formula & symmetry & case & theory & remark & result & measured \\
\hline
WC-type vanadium monocarbide & - & - & r2SCAN & - & volume 9.3 Å³/atom & VC (Fm-3m): volume 9.14 Å³/atom (diffraction) \\
MoW$_{3}$S$_{2}$Te$_{6}$ & No. 6 & (001)-plane biaxial strain: +2% & PBE+D3(BJ) & doubtful & longest distance from Mo to its first shell of neighbours 2.842 Å & - \\
Ti2VCN2 & Imm2 & - & PET-OMAD-S (machine-learned potential) & - & shear modulus (Hill average) 168.6 GPa; Young's modulus (Hill average) 419.1 GPa; Poisson's ratio (Hill average) 0.243; longitudinal speed of sound in a polycrystal 9.385 km/s; transverse speed of sound in a polycrystal 5.468 km/s; elastic Debye temperature 863.0 K & - \\
NiFe2 & Fm-3m & - & r2SCAN & - & volume 13.8 Å³/atom & - \\
zirconium platinum sulfide (ZrPtS$_{4}$) & - & 2D form & WC & - & calculated smallest direct gap 0.991 eV & - \\
hafnium molybdenum carbide (Hf$_{2}$Mo$_{3}$C$_{5}$) & No. 166 & (0001)-plane biaxial strain: +1% & PBEsol & - & strain normal to the (0001) plane -0.820 % & - \\
BaPbH6 & R-3m & - & PBEsol & doubtful & density of states within about 0.2 eV of the Fermi level 0.034 states/eV per atom & - \\
rhombohedral BTO & No. 160 & -1.5% uniaxial deformation along [0001], cell otherwise fixed & PBEsol0 & - & calculated band gap 4.65 eV & BaTiO3 (perovskite): band gap 3.2 eV (approximate, undoped) \\
coloradoite (mercuric telluride) & - & +0.8% [001] uniaxial strain & revPBE+D3(BJ) & - & volume 35.0 Å³/atom & unstrained HgTe (F-43m): volume 34.01 Å³/atom (diffraction) \\
Sc$_{2}$Ge$_{2}$Te$_{5}$ & No. 164 & (0001)-plane biaxial strain: +1.5% & rev-vdW-DF2 & - & strain normal to the (0001) plane -1.086 % & - \\
MoSeTe & No. 164 & (0001)-plane biaxial strain: -2.4% & PET-OMAD-S+D3(BJ) (machine-learned potential) & without LO-TO splitting & top optical phonon 334 cm-1 & - \\
barium tin lead oxide (Ba$_{2}$SnPbO$_{6}$) & No. 225 & (110)-plane biaxial strain: +0.8% & PBEsol & - & volume 15.0 Å³/atom & - \\
barium strontium oxide (BaSr$_{2}$O$_{3}$) & No. 164 & -2% [0001] uniaxial strain & rigid-ion Morse (force field) & - & energy relative to the unstrained cell 1.431 meV/atom; uniaxial stress, positive in tension -1.226 GPa & - \\
β-silicon nitride & - & initial space group P63/m & PBE & - & calculated band gap 4.31 eV & Si3N4 (amorphous): band gap 5.0 eV (298 K) \\
Al$_{2}$SrB$_{2}$O$_{7}$ & No. 155 & - & HSE06 & - & calculated band gap 6.39 eV & - \\
wurtzite magnesium telluride & No. 186 & +2.4% uniaxial deformation along [0001], cell otherwise fixed & PBE & - & mean distance to the nearest neighbour 2.835 Å; shortest distance from Te to its first shell of neighbours 2.835 Å; longest distance from Te to its first shell of neighbours 2.860 Å & - \\
Pd3IrPt2Ge3 & Pm & +3% biaxial strain in the (010) plane & r²SCAN+rVV10 & - & calculated band gap 0.00 eV & - \\
Ga$_{2}$AsBi & No. 156 & +2% uniaxial deformation along [1$\bar{1}$00], cell otherwise fixed & SevenNet-0 (machine-learned potential) & - & energy relative to the unstrained cell 1.896 meV/atom; uniaxial stress, positive in tension 1.069 GPa & - \\
B2 nickel monoaluminide & No. 221 & +1.6% (111) biaxial strain, out-of-plane dimension fixed & PBE & - & density of states within about 0.2 eV of the Fermi level 0.429 states/eV per atom; mean Fermi velocity 7.161 10⁵ m/s; energy relative to the unstrained cell 7.296 meV/atom; mean in-plane stress, positive in tension 5.815 GPa & - \\
α-NaS & P-62m & +2% uniaxial strain along [11-20] & PBE & - & hole mass (harmonic mean over directions) 1.012 m_e & - \\
Ga4PAs3 & Pm & at 2 GPa & GW (G0W0@PBE) & - & calculated smallest direct gap 1.504 eV & Ga4PAs3 (alloy, F-43m): band gap 1.72 eV (film, photoluminescence) \\
trigonal InGaAl4N6 & P3m1 & - & revPBE+D3(BJ) & - & hole mass (harmonic mean over directions) 0.779 m_e & - \\
In$_{2}$TeSe & No. 160 & - & PBE+D3(BJ) & - & energy of formation -0.36 eV/atom & - \\
zinc indium chromium oxide (Zn$_{3}$InCrO$_{6}$) & No. 160 & - & r2SCAN & - & largest spin moment on one atom 2.920 μB & - \\